Calculated properties

- Ni2LiP2 [No. 139], +3% isotropic strain within the (001) plane: r2SCAN+rVV10 electronic density of states near the Fermi level (within about 0.2 eV) 0.483 states/eV per atom
- GaTiSi [No. 63], uniaxially strained by -0.8% along [010]: DFT (r2SCAN) volume per atom 15 A^3/atom
- CaGe2O5 [No. 2], +2% isotropic strain within the (100) plane: hybrid DFT (HSE06) length of lattice vector a 5.421 Å, cell length b 5.630 Å, lattice parameter c 7.043 Å, volumetric mass density 4.682 g/cc, ⟨dNN⟩ 1.848 Å, shortest Ge–neighbor distance in the first coordination shell 1.754 Å; vs experimental value: CaGe2O5 (P-1): c = 6.862 Å (powder X-ray diffraction, on the paper's own axes); unstrained CaGe2O5 (phase not stated): density = 4.86 g/cm³
- Ga2BP3 [No. 36], +1.5% uniaxial deformation along [010], cell otherwise fixed: DFT (PBEsol) (remark: doubtful) ε∞ (isotropic average) 11.04, n∞ (orientational average) 3.322
- InAl2As2Bi [No. 6]: SevenNet-0+D3(BJ) (machine-learned potential) Hill shear modulus 16.93 GPa, isotropic Young's modulus in the Voigt–Reuss–Hill (VRH) scheme 45.92 GPa, Hill-averaged Poisson ratio 0.356, polycrystalline P-wave velocity 3.731 km s⁻¹, polycrystalline shear wave velocity 1.764 km s⁻¹, θD from the mean sound velocity 197.4 K
- SnPb5S4Se2 [No. 164], +1.2% isotropic strain within the (11-20) plane: LC-ωPBE volume per atom 27 A^3/atom
- AlGa2ScN4 [No. 38], uniaxially strained by +1.5% along [100]: rSCAN calculated band gap Eg 2.8 eV
- YGaK2O4 [No. 10], constrained to the K2GaInO4 lattice: DFT (PBEsol) (remark: without LO-TO splitting) ω_max(Γ) 568 cm-1
- ordered AlP0.875As0.125 [No. 216]: AM05 electron band mass 0.31 mₑ
- Mo2SeTe3 [Pm], +3% uniaxial strain along [100]: rVV10 volume per atom 26 A^3/atom
- AlY2C [No. 166]: PET-OMat-S (machine-learned potential) incompressibility 61 GPa
- Cd2MgSSe2 [No. 36]: DFT (PBEsol) volume per atom 26 A^3/atom
- Mn2SrSb2 [No. 164]: AM05 (remark: not the ground state) magnetization M 1.4 μB/atom
- PdTa5 [No. 123]: DFT (PBEsol) calculated band gap Eg 0.0 eV
- ordered Mg0.5Zn0.5Te [No. 160], +1.5% isotropic strain within the (0001) plane: DFT (PBEsol) total energy per atom referenced to zero strain 2.821 meV per atom, mean in-plane normal stress in the tension-positive convention 1.115 GPa
- KRbCs2S2 [No. 115]: hybrid DFT (HSE06) calculated band gap Eg 2.8 eV
- InNbTi [No. 107]: rev-vdW-DF2 electronic density of states near the Fermi level (within about 0.2 eV) 1.207 states/eV per atom, ⟨vF⟩ 2.349 10⁵ m/s
- PtVTe4 [No. 164]: LDA (VWN) magnetization M 0.3 μB/atom
- Be2Hg2SSe3 [No. 156]: DFT (r2SCAN) (remark: without LO-TO splitting) ω_max(Γ) 606 cm-1
- Al2CuNiPt2 [No. 160], +4.5% [1-100]/[11-20] shear strain: DFT (PBEsol) calculated band gap Eg 0.0 eV
- PbZnCuAgTe4 [No. 82]: DFT (PBEsol) elastic stiffness constant C33 57.62 GPa, elastic stiffness constant C44 20.24 GPa, Hill-averaged Poisson ratio 0.363, polycrystalline P-wave velocity 3.192 km s⁻¹, polycrystalline shear wave velocity 1.482 km s⁻¹, θD from the mean sound velocity 159.4 K
- Ti2ZrS4Se2 [P3m1], -1% biaxial strain in the (0001) plane: DFT (LDA) calculated band gap Eg 0.0 eV
- AlAgRbF6 [No. 5]: hybrid DFT (HSE06) formation energy from the elements -2.6 eV atom⁻¹
- HgTi2 [No. 139]: r2SCAN+SOC volume per atom 18 A^3/atom
- vanadium diboride (VB2) [No. 166]: DFT (LDA) formation energy from the elements -0.3 eV atom⁻¹; vs experimental value: VB2 (hexagonal, P6/mmm): formation enthalpy = -203.9 kJ/mol, or -0.7044 eV/atom
- Ru [Fm-3m]: r2SCAN-L volume per atom 14 A^3/atom; vs experimental value: Ru (P63/mmc): volume = 13.57 Å³/atom (diffraction)
- CaK2Te2 [No. 72]: hybrid DFT (HSE06) calculated band gap Eg 3.0 eV
- Al2CuBa [No. 166]: AM05 volume per atom 24 A^3/atom
- ZrHf3CN3 [No. 25]: optB88-vdW calculated band gap Eg 0.0 eV
- GaVF6 [No. 148], +2.25% isotropic strain within the (0001) plane: HSE12s calculated band gap Eg 5.0 eV
- Pb2Zr2CGe3 [No. 25]: DFT (r2SCAN) (remark: without LO-TO splitting) ω_max(Γ) 570 cm-1
- ZnIr2V [No. 123], -2% isotropic strain within the (001) plane: DFT (PBEsol) (remark: without LO-TO splitting) ω_max(Γ) 291 cm-1